Simulation summary

Within r²SCAN+D4, Cd3MgSe4 in Cmmm (remark: doubtful: so small a gap may close between the k-points) is found to have a theoretical E_gap of 0.04 eV.

the yttrium scandium gallium nitride YSc2Ga2N5 in #160 was studied in DFT (PBEsol), where its theoretical E_gap equals 0.76 eV.

Within DFT (PBEsol), HfTi3Si4 in Pmmm (-2.25% uniaxial strain along [001]) is found to have a theoretical E_gap of 0.00 eV.

the magnesium mercury zinc oxide Mg2HgZnO4 in #123 (+1% equibiaxial strain in (100)) was studied in r2SCAN meta-GGA, where its theoretical E_gap equals 0.00 eV.

the potassium tin selenide K2Sn2Se5 in #15 (under 3 GPa pressure) was studied in r2SCAN meta-GGA, where its theoretical E_gap equals 1.22 eV.

LiCaBi in F-43m was studied in DFT-LDA, where its theoretical E_gap equals 1.44 eV.

Within HSEsol, Cu2GaAlO4 in P-3m1 is found to have a theoretical E_gap of 2.85 eV. Experimentally, CuAl0.5Ga0.5O2 (alloy, R-3m) has a band gap of 2.84 eV (optical absorption).

Within MS2, CuSbTe2 in #166 is found to have a theoretical E_gap of 0.00 eV.

Within HSE03, PbTaSbO6 in #216 is found to have a theoretical E_gap of 4.21 eV.

CdSbAlS4 in I-4 was studied in WC, where its theoretical E_gap equals 0.85 eV.

D022 VPt3 (-3% strain along [110], no Poisson relaxation) was studied in optB88-vdW, where its theoretical E_gap equals 0.00 eV.

Within r²SCAN+rVV10, AlB3N4 in #25 is found to have a theoretical E_gap of 2.86 eV.

Within PBE0@PBE, ordered Na2S0.5Se0.5 in #123 (+1% equibiaxial strain in (001)) is found to have a theoretical E_gap of 3.85 eV.

A freestanding sheet of ordered In0.5Ga0.5S (biaxially strained in plane by +1%) was studied in WC, where its theoretical E_gap equals 1.52 eV.

Within HSE06 hybrid DFT, WMo3S8 in Pmm2 (+1.8% shear strain between [100] and [010]) is found to have a theoretical E_gap of 1.35 eV.

Within HSE06 hybrid DFT, anatase TiO2 in I41/amd (at 8 GPa) is found to have a theoretical E_gap of 3.55 eV. As measured, TiO2 (anatase, I41/amd) at ambient pressure has a band gap of 3.2 eV.

Within HSE06@PBE, the gallium aluminum nitride Ga2AlN3 in #44 is found to have a theoretical E_gap of 3.56 eV. Experiment gives Ga2AlN3 (alloy, P63mc) a band gap of 4.09 eV (film, photoluminescence peak).

the cobalt silver phosphide CoAgP4 in #14 (with the lattice vectors of CoAgAs4) was studied in SCAN, where its theoretical E_gap equals 0.00 eV.

IrSi2 in Fm-3m was studied in r2SCAN meta-GGA, where its theoretical E_gap equals 0.00 eV.

Within RPBE, Ga3AsBi2 in #156 is found to have a theoretical E_gap of 0.00 eV.

Within GLLB-SC, the gold scandium oxide AuScO2 in #194 (+1.5% equibiaxial strain in (0001)) is found to have a theoretical E_gap of 3.46 eV.

the tin oxide SnO in #36 (under 0.5 GPa pressure) was studied in DFT-LDA, where its theoretical E_gap equals 1.07 eV. Measurements on SnO (P4/nmm) at ambient pressure find a band gap of 0.7 eV.

ordered Hf0.5Zr0.5N in #187 (with the lattice vectors of HfTiN2) was studied in DFT (PBEsol), where its theoretical E_gap equals 0.00 eV.

the magnesium sulfide MgS in #216 was studied in GW (G0W0@LDA), where its theoretical E_gap equals 5.05 eV.

Within HSE06@PBE, ordered Ge1.5Sn1.5N4 in #166 is found to have a theoretical E_gap of 1.60 eV.

epsilon-MoO3 (uniaxial strain ε = +1% along [010]) was studied in GW (G0W0@PBEsol), where its theoretical E_gap equals 3.07 eV. In the lab, unstrained MoO3 (α) shows a band gap of 3.0 eV (approximate, reported values vary from 2.7 to 3.2 eV).

Within r2SCAN meta-GGA, 1T-PtSe2 (+2.4% equibiaxial strain in (0001)) is found to have a theoretical E_gap of 0.00 eV. When PtSe2 (1T, P-3m1) is measured, the band gap is 0.62 eV (film, bilayer, scanning tunneling spectroscopy).

Within revPBE, SnSi5C6 in #156 (uniaxial strain ε = +2% along [0001]) is found to have a theoretical E_gap of 0.84 eV.

Within HSE06@PBE, ordered In0.5Al0.5Sb in #115 is found to have a theoretical E_gap of 1.21 eV.

Si2GeO6 in #21 (under 10 GPa pressure) was studied in HSE06@PBE, where its theoretical E_gap equals 6.89 eV.

MgPbO2 in P4/nmm (+1.6% uniaxial strain along [001]) was studied in PBE+D3, where its theoretical E_gap equals 1.83 eV.

Within DFT (PBE), the hafnium titanium iron hydride HfTiFe2H2 in #38 (+1.6% biaxial strain in (001), no Poisson relaxation) is found to have a theoretical E_gap of 0.00 eV.